Calculated properties

Task: estimate the r2SCAN meta-GGA result for tetragonal GaYO2S [#99].
Answer: formation energy -2.6 eV per atom

Q: What does rev-vdW-DF2 give for PtB [P63/mmc] (remark: without LO-TO splitting)?
A: The highest zone-center phonon frequency is 749 cm⁻¹.

Task: estimate the r2SCAN meta-GGA result for monoclinic Nb10SnPb intermetallic [#12] (-0.75% axial strain in the [100] direction).
Answer: longest distance from Nb to its first shell of neighbours 3.535 Å and mean transverse strain 0.264 %

Task: estimate the r2SCAN meta-GGA result for CaSc2O4 [Cmcm].
Answer: lattice constant a 3.111 Å, lattice constant b 10.28 Å, lattice constant c 10.36 Å, density 3.888 g/cm³ and mean distance to the nearest neighbour 2.112 Å
Experiment gives CaSc2O4 (Pnma) a density of 3.89 g/cm³.

Task: estimate the DFT-LDA result for AuSnBi [F-43m].
Answer: volume 26 Å³ per atom

Task: estimate the r2SCAN meta-GGA result for monoclinic magnesium cadmium sulfide Mg2CdS3 [#9].
Answer: static dielectric constant 7

Q: What does HSE03 give for Zr2Co [I4/mcm]?
A: The volume is 18 Å³ per atom.
Measurements on it find a volume of 18.62 Å³/atom (diffraction).

Q: What does r2SCAN meta-GGA give for Cu2SiTe3 [Imm2]?
A: The volume is 26 Å³ per atom.

Q: What does PET-OMat-S (machine-learned potential) give for CoNiCuSn2 [P3m1] (remark: without LO-TO splitting)?
A: The highest zone-center phonon frequency is 256 cm⁻¹.

Task: estimate the HSE06 hybrid DFT result for tetragonal gallium arsenide [#136].
Answer: calculated smallest direct gap 1.403 eV
As measured, GaAs (F-43m) has a band gap of 1.42 eV (300 K, bulk).

Q: What does HSE06 hybrid DFT give for ScAgS2 [P-3m1]?
A: The calculated smallest direct gap is 2.349 eV and the hole mass (harmonic mean over directions) is 0.364 m_e.

Q: What does r2SCAN meta-GGA give for tetragonal PtIr2Cu intermetallic [#123] (remark: doubtful)?
A: The density of states within about 0.2 eV of the Fermi level is 1.159 states/eV per atom and the mean Fermi velocity is 3.669 10⁵ m/s.

Task: estimate the HSE06 hybrid DFT result for tetragonal sodium silver aluminum sulfide NaAgAl2S4 [#82].
Answer: lowest optical phonon at the zone centre (negative if imaginary) 61.14 cm⁻¹

Task: estimate the GGA-PBEsol result for ruarsite (RuAsS) [#14].
Answer: calculated band gap 1.0 eV
In the lab, it shows an optical gap of 1.2 eV (arsenopyrite type, 298 K, approximate, diffuse reflectance).

Task: estimate the GFN1-xTB (tight binding) result for zinc-blende beryllium selenide (-2.4% isotropic strain within the (111) plane).
Answer: lowest optical phonon at the zone centre (negative if imaginary) 569.9 cm⁻¹

Q: What does rev-vdW-DF2 give for hexagonal niobium ruthenium silicide NbRuSi [#187] (+1% isotropic strain within the (10-10) plane)?
A: The density of states within about 0.2 eV of the Fermi level is 0.545 states/eV per atom, the mean Fermi velocity is 5.191 10⁵ m/s, the energy relative to the unstrained cell is 3.311 meV/atom and the mean in-plane stress, positive in tension is 3.381 GPa.